{"compound": "lanthanum niobate (LaNbO₄)", "space_group": "I4₁/amd", "method": "r2SCAN", "band gap pressure coefficient [meV/GPa]": 5.3, "computed derivative of the band gap with respect to ln V [eV]": -0.61, "computed volume deformation potential of the minimum direct band gap [eV]": -1.94, "incompressibility K [GPa]": 114, "lab value": "LaNbO4 (C2/c): bulk modulus = 111 GPa"}
{"compound": "TiNaKO₃", "space_group": "C2/c", "method": "r2SCAN", "band gap pressure coefficient [meV/GPa]": 24.7, "computed derivative of the band gap with respect to ln V [eV]": -1.57, "computed volume deformation potential of the minimum direct band gap [eV]": -1.05, "incompressibility K [GPa]": 63.4}
{"compound": "VKP₂O₇", "space_group": "P2₁/c", "method": "r2SCAN+U", "band gap pressure coefficient [meV/GPa]": 0.2, "computed derivative of the band gap with respect to ln V [eV]": -0.01, "computed volume deformation potential of the minimum direct band gap [eV]": -0.11, "logarithmic derivative of the magnetic moment with respect to volume": 0.03, "incompressibility K [GPa]": 55.1}
{"compound": "ReK₃H₆", "space_group": "Fm3̄m", "method": "r2SCAN", "band gap pressure coefficient [meV/GPa]": -10.8, "computed derivative of the band gap with respect to ln V [eV]": 0.29, "computed volume deformation potential of the minimum direct band gap [eV]": 0.28, "logarithmic derivative of the magnetic moment with respect to volume": 0.07, "incompressibility K [GPa]": 26.9}
{"compound": "Mg₂CuO₃", "space_group": "C2/m", "method": "r2SCAN", "band gap pressure coefficient [meV/GPa]": -19.2, "computed derivative of the band gap with respect to ln V [eV]": 2.70, "computed volume deformation potential of the minimum direct band gap [eV]": 2.91, "logarithmic derivative of the magnetic moment with respect to volume": -0.12, "incompressibility K [GPa]": 140}
{"compound": "molybdenum(VI) oxide (MoO₃)", "space_group": "P1̄", "method": "r2SCAN", "band gap pressure coefficient [meV/GPa]": 112, "computed derivative of the band gap with respect to ln V [eV]": -3.16, "computed volume deformation potential of the minimum direct band gap [eV]": -3.16, "incompressibility K [GPa]": 28.1}
{"compound": "C₁₀H₆BrN₃S", "space_group": "P1̄", "method": "r2SCAN+rVV10", "band gap pressure coefficient [meV/GPa]": -79.1, "computed derivative of the band gap with respect to ln V [eV]": 0.86, "computed volume deformation potential of the minimum direct band gap [eV]": 0.85, "incompressibility K [GPa]": 10.9}
{"compound": "Sr2YCu2FeO7", "space_group": "Ima2", "method": "r2SCAN+U", "band gap pressure coefficient [meV/GPa]": 1.4, "computed derivative of the band gap with respect to ln V [eV]": -0.17, "computed volume deformation potential of the minimum direct band gap [eV]": -1.80, "logarithmic derivative of the magnetic moment with respect to volume": 0.08, "incompressibility K [GPa]": 125}
{"compound": "WCoZn₂O₆", "space_group": "R3", "method": "r2SCAN+U", "band gap pressure coefficient [meV/GPa]": -24.8, "computed derivative of the band gap with respect to ln V [eV]": 4.02, "computed volume deformation potential of the minimum direct band gap [eV]": 3.89, "logarithmic derivative of the magnetic moment with respect to volume": 0.06, "incompressibility K [GPa]": 162}
{"compound": "FeLuO₃", "space_group": "P6₃cm", "method": "r2SCAN+U", "band gap pressure coefficient [meV/GPa]": -2.1, "computed derivative of the band gap with respect to ln V [eV]": 0.37, "computed volume deformation potential of the minimum direct band gap [eV]": 0.45, "logarithmic derivative of the magnetic moment with respect to volume": 0.09, "incompressibility K [GPa]": 178}
{"compound": "SrBiMnSbO6", "space_group": "Pc", "method": "r2SCAN+U", "band gap pressure coefficient [meV/GPa]": -57.9, "computed derivative of the band gap with respect to ln V [eV]": 6.59, "computed volume deformation potential of the minimum direct band gap [eV]": 6.70, "logarithmic derivative of the magnetic moment with respect to volume": 0.06, "incompressibility K [GPa]": 114}
{"compound": "CoCuYBaO₅", "space_group": "P4/nmm", "method": "r2SCAN+U", "band gap pressure coefficient [meV/GPa]": -4.7, "computed derivative of the band gap with respect to ln V [eV]": 0.61, "logarithmic derivative of the magnetic moment with respect to volume": 0.17, "incompressibility K [GPa]": 129}
{"compound": "kurgantaite SrCaB₅O₉Cl·H₂O", "method": "r2SCAN", "band gap pressure coefficient [meV/GPa]": 67.8, "computed derivative of the band gap with respect to ln V [eV]": -5.57, "computed volume deformation potential of the minimum direct band gap [eV]": -5.35, "incompressibility K [GPa]": 82.1}
{"compound": "Cu₃ErPb₂Sr₂O₈", "space_group": "P4/mmm", "method": "r2SCAN", "remark": "4f levels left out; 4f moments left out", "band gap pressure coefficient [meV/GPa]": -1.5, "computed derivative of the band gap with respect to ln V [eV]": 0.17, "computed volume deformation potential of the minimum direct band gap [eV]": -3.30, "logarithmic derivative of the magnetic moment with respect to volume": 0.28, "incompressibility K [GPa]": 114}
{"compound": "V2O3(OH)2", "space_group": "C2/m", "method": "r2SCAN+U+rVV10", "band gap pressure coefficient [meV/GPa]": -22.5, "computed derivative of the band gap with respect to ln V [eV]": 1.48, "computed volume deformation potential of the minimum direct band gap [eV]": 1.07, "logarithmic derivative of the magnetic moment with respect to volume": 0.16, "incompressibility K [GPa]": 65.6}
{"compound": "epsilon-thulium(III) sulfide", "method": "r2SCAN", "remark": "4f levels left out", "band gap pressure coefficient [meV/GPa]": -17.9, "computed derivative of the band gap with respect to ln V [eV]": 1.47, "computed volume deformation potential of the minimum direct band gap [eV]": 0.49, "incompressibility K [GPa]": 82.2}
{"compound": "CaSr₃O₄", "space_group": "Cmmm", "method": "r2SCAN", "band gap pressure coefficient [meV/GPa]": -7.5, "computed derivative of the band gap with respect to ln V [eV]": 0.74, "computed volume deformation potential of the minimum direct band gap [eV]": 0.68, "incompressibility K [GPa]": 98.1}
{"compound": "Rh₂FeBa₄O₉", "space_group": "P321", "method": "r2SCAN+U", "band gap pressure coefficient [meV/GPa]": 1.7, "computed derivative of the band gap with respect to ln V [eV]": -0.19, "computed volume deformation potential of the minimum direct band gap [eV]": -0.17, "logarithmic derivative of the magnetic moment with respect to volume": 0.02, "incompressibility K [GPa]": 111}
{"compound": "marinite Li₂CoS₂O₈", "method": "r2SCAN+U", "band gap pressure coefficient [meV/GPa]": 3.1, "computed derivative of the band gap with respect to ln V [eV]": -0.16, "computed volume deformation potential of the minimum direct band gap [eV]": 0.03, "logarithmic derivative of the magnetic moment with respect to volume": 0.00, "incompressibility K [GPa]": 53.9}
{"compound": "NiGa2O4", "space_group": "Imma", "method": "r2SCAN+U", "band gap pressure coefficient [meV/GPa]": 21.2, "computed derivative of the band gap with respect to ln V [eV]": -4.08, "computed volume deformation potential of the minimum direct band gap [eV]": -4.27, "logarithmic derivative of the magnetic moment with respect to volume": 0.04, "incompressibility K [GPa]": 192}
{"compound": "GeAs₄Te₇", "space_group": "P3̄m1", "method": "r2SCAN+rVV10", "band gap pressure coefficient [meV/GPa]": -109, "computed derivative of the band gap with respect to ln V [eV]": 3.37, "computed volume deformation potential of the minimum direct band gap [eV]": 3.38, "incompressibility K [GPa]": 30.9}
{"compound": "C₈H₆Br₂HgN₄", "space_group": "P2₁/c", "method": "r2SCAN+rVV10", "band gap pressure coefficient [meV/GPa]": -216, "computed derivative of the band gap with respect to ln V [eV]": 2.93, "computed volume deformation potential of the minimum direct band gap [eV]": 2.92, "incompressibility K [GPa]": 13.5}
{"compound": "2H delafossite cuprous aluminate", "method": "r2SCAN", "band gap pressure coefficient [meV/GPa]": 19.3, "computed derivative of the band gap with respect to ln V [eV]": -3.49, "computed volume deformation potential of the minimum direct band gap [eV]": 1.36, "incompressibility K [GPa]": 181, "lab value": "CuAlO2 (R-3m): bulk modulus = 200 GPa (high-pressure X-ray diffraction)"}
{"compound": "Ga₄La₂O₉", "space_group": "Pbam", "method": "r2SCAN", "band gap pressure coefficient [meV/GPa]": 53.3, "computed derivative of the band gap with respect to ln V [eV]": -6.33, "computed volume deformation potential of the minimum direct band gap [eV]": -6.56, "incompressibility K [GPa]": 119}